In experiments on MgO (Fm-3m), the volume is 9.28 Å³/atom (77 K, diffraction).
Q: What does r²SCAN+D3(BJ)-ATM give for magnesia in P4₂/mnm, tetragonal?
A: The cell volume per atom is 12.2 Å^3/atom.

Q: What does MS1 give for magnesium cyanamide in R3̄m, rhombohedral ([112̄0] axis strained uniaxially by -2%)?
A: The cell volume per atom is 10.8 Å^3/atom.

Task: estimate the SevenNet-0 (machine-learned potential) result for ScInAl₂N₄ in P4̄m2, tetragonal (at 7.5 GPa).
Answer: cell volume per atom 12.4 Å^3/atom

In the lab, unstrained TiIr3 (Pm-3m) shows a volume of 14.36 Å³/atom (diffraction).
Q: What does DFT-r2SCAN give for Cu3Au-type TiIr₃ (-1% isotropic strain within the (001) plane)?
A: The cell volume per atom is 14.1 Å^3/atom.

Experiment gives BiFeO3 (R3c) a volume of 12.36 Å³/atom (296 K, diffraction).
Task: estimate the PBEsol0 result for R-phase BFO.
Answer: cell volume per atom 12.1 Å^3/atom

Q: What does r²SCAN+D3(BJ)-ATM+SOC give for Hf₃ZrCN₃ in P4/mmm, tetragonal?
A: The cell volume per atom is 11.9 Å^3/atom.

Q: What does DFT-r2SCAN give for K₂CaIBr₃ in Cm, monoclinic ([010] axis strained uniaxially by +1%)?
A: The cell volume per atom is 35.3 Å^3/atom.

Q: What does DFT-HSE06 give for Sr4Pd4SbAs3 in Imm2?
A: The cell volume per atom is 24.7 Å^3/atom.